When Pr₂AuO₄ [I4/mmm] is calculated with GGA-PBEsol, the total magnetic moment per atom is 0.5 μ_B/atom.

When chalcopyrite AgAlSe₂ [I4̄2d] (biaxial ε∥ = -4.5%, (100) plane) is calculated with PBE0@PBE, the computed smallest direct gap is 2.843 eV. Experiment gives unstrained AgAlSe2 (I-42d) a band gap of 2.55 eV.

We ran GGA-PBE on SnSiO4 [P-3m1] and found that its V/N is 22 Å3/atom.

When ordered InGa₀.₅Al₀.₅O₃ [P6̄m2] is calculated with GGA-PBEsol (remark: without LO-TO splitting), the highest phonon wavenumber at q = 0 (without LO–TO splitting) is 717 cm-1.